Simulation summary

| formula | space group | system | functional | formation energy [eV per atom] | measured |
|---|---|---|---|---|---|
| Ti6Ge5 | Ibam | - | PBEsol | -0.7 | formation enthalpy = -772 kJ/mol (give or take 0.052, by the third law with an estimated entropy, at 298 K, by Knudsen effusion mass spectrometry) |
| Zr9S2 | I41/amd | - | r2SCAN | -0.7 | - |
| Hf6RuPb2 intermetallic | P-62m | - | r2SCAN | -0.3 | - |
| CrCuP2S6 | P21/c | - | r²SCAN+rVV10 | -0.5 | - |
| lanthanum gallium antimonide (La5Ga2Sb2) | Cmce | - | r2SCAN | -1.0 | - |
| BiAlSe3 | Ama2 | - | r²SCAN+rVV10 | -0.7 | - |
| Ni3(BO3)2 | Pnnm | - | r2SCAN | -1.8 | - |
| Ca2Pd4Ge3 | Cmce | - | r2SCAN | -0.7 | - |
| titanium tungsten oxide (TiW2O8) | P-3m1 | - | optB86b-vdW | -2.5 | - |
| calcium nickel germanide (Ca3Ni4Ge4) | Immm | - | r2SCAN | -0.5 | - |
| vanadium boride (V2B) | I4/mcm | - | r2SCAN | -0.6 | - |
| Zr5Ga4 intermetallic | P63/mcm | - | r2SCAN | -0.6 | - |
| lanthanum silver copper oxide (La8Ag7CuO16) | P-1 | - | r²SCANh | -2.4 | - |
| Nb3Te4 | P63/m | - | r²SCAN+rVV10 | -0.6 | - |
| potassium palladium phosphide (KPd2P4) | I4/mmm | - | r2SCAN | -0.5 | - |
| gallium selenide (GaSe) | I4/mcm | - | r²SCAN+rVV10 | -0.5 | GaSe (phase not stated): formation enthalpy = -35 kcal/mol (298 K, combustion calorimetry) |
| magnesium indium telluride (MgIn2Te4) | I-4 | - | r2SCAN | -0.6 | - |
| half-Heusler SnPtTi | - | - | r²SCAN+rVV10 | -0.9 | - |
| bismuth scandium oxide (BiScO3) | R3c | - | r2SCAN | -2.5 | - |
| Cu5Au4Al intermetallic | P4/m | - | r2SCAN | -0.1 | - |
| silver oxide (AgO2) | P42/mnm | - | r2SCAN | 0.3 | - |
| calcium bismuth oxide (Ca2Bi2O5) | P-1 | - | HSE06 | -2.0 | - |
| palladium telluride (PdTe4) | Pmna | - | r²SCAN+rVV10 | -0.1 | - |
| cesium tin oxide (Cs2SnO3) | Cmcm | - | HSE06 | -1.6 | - |
| Cu2MgGeO4 | Pmn21 | no spin | r²SCAN+U | -1.6 | - |
| Ca3Tl5 intermetallic | Cmcm | - | r²SCAN+rVV10 | -0.4 | - |
| calcium gallium chromium fluoride (Ca8GaCr7F40) | P-1 | - | r²SCAN+U | -3.5 | - |
| sodium lanthanum selenide (NaLaSe2) | R-3m | - | r²SCAN+rVV10 | -2.0 | - |
| Hf44PtB90 | Cmmm | - | PBEsol | -1.0 | - |
| platinum telluride (PtTe) | P42/m | - | r²SCAN+rVV10 | -0.3 | - |
| La3AsO | Pm-3m | - | r²SCAN+rVV10 | -1.7 | - |
| lanthanum nickel ruthenium germanide (LaNiRuGe2) | I-4m2 | - | r2SCAN | -0.7 | - |